First-principles data

Crystal; Symmetry; Case; expt.; Theory; Bulk modulus [GPa]
NiCuAl2; P4/mmm; -; -; PET-OMat-S (machine-learned potential); 137
wurtzite GaN; P63mc; -; bulk modulus = 195 GPa (wurtzite); DFT-PBEsol; 190
CuWAl6; P4/mmm; -; -; DFT-r2SCAN; 124
antifluorite dipotassium monoxide; -; -; -; DFT-PBEsol; 31
rock salt caesium iodide; -; -; CsI (CsCl type, Pm-3m): bulk modulus = 12.6 GPa (286 K, adiabatic, from single-crystal constants, ultrasonic pulse); DFT-PBEsol; 10
zinc blende ZnSe; -; -; bulk modulus = 62.4 GPa; DFT-PBEsol; 66
CuAu-ordered Ga0.5Al0.5As; -; -; -; DFT-PBEsol; 71
VZrCSi; P4/mmm; -; -; MACE-MPA-0 (machine-learned potential); 124
ordered Si0.5Ge0.5; P-6m2; -; -; DFT-PBEsol; 82
wurtzite aluminium nitride; -; pressure: 3 GPa; AlN (hexagonal, P63mc) at ambient pressure: bulk modulus = 207.9 GPa; DFT-PBEsol; 214
NbTiN2; P4/nmm; -; -; DFT-PBEsol; 317
AlBAs2; R3m; -0.75% biaxial strain in the (0001) plane; -; DFT-PBEsol; 95